Task: estimate the PBEsol result for Ir3 La1 Si2 in P6/mmm, No. 191 (at p = 7.5 GPa).
Answer: theoretical band gap 0.00 eV

As measured, GaSe (P63mc) has a band gap of 3.0 eV (film, 2 layers, 77 K, scanning tunnelling spectroscopy).
Task: estimate the HSE06@PBE result for delta-GaSe ((0001) plane strained biaxially by -2.4%).
Answer: theoretical band gap 1.91 eV